First-principles data

Q: What does MACE-MPA-0 (machine-learned potential) give for triclinic SnBaNa₂O₄ (P-1)?
A: The atomic volume is 16 Å³/atom.

Q: What does PET-OMAD-S (machine-learned potential) give for NaCl-type caesium iodide?
A: The atomic volume is 56 Å³/atom.
When CsI (Pm-3m) is measured, the volume is 47.62 Å³/atom (diffraction).

Q: What does SevenNet-0 (machine-learned potential) give for tetragonal GaIn₂P₃ (I-4m2)?
A: The atomic volume is 24 Å³/atom.

Task: estimate the PBEsol result for tetragonal ZrHfBa₂O₆ (P4/mmm).
Answer: atomic volume 15 Å³/atom

Q: What does PBEsol give for CuAu-ordered InGaSb2 (P-4m2)?
A: The atomic volume is 32 Å³/atom.

Q: What does LDA give for hexagonal Ta₃CrV₂C₆ (P-6)?
A: The atomic volume is 10 Å³/atom.

Task: estimate the PBEsol+D3(BJ) result for orthorhombic ordered Sn₀.₅Si₀.₅O₂ (Cmmm).
Answer: atomic volume 10 Å³/atom

Q: What does SevenNet-0 (machine-learned potential) give for hexagonal Pt₆Si₂Ge (P-6)?
A: The atomic volume is 15 Å³/atom.

Task: estimate the PBE result for trigonal GaInPSb (P3m1).
Answer: atomic volume 28 Å³/atom

Q: What does PET-MAD-S 1.6 (machine-learned potential) give for monoclinic AlPO₄ (aluminum orthophosphate) (P2₁)?
A: The atomic volume is 15 Å³/atom.
Experiment gives AlPO4 (P3221) a volume of 12.88 Å³/atom (298 K, diffraction).

Q: What does PBEsol give for hcp lutecium?
A: The atomic volume is 28 Å³/atom.
Experimentally, it has a volume of 29.69 Å³/atom (diffraction).

Q: What does PBEsol give for rhombohedral PdCo (R-3m)?
A: The atomic volume is 13 Å³/atom.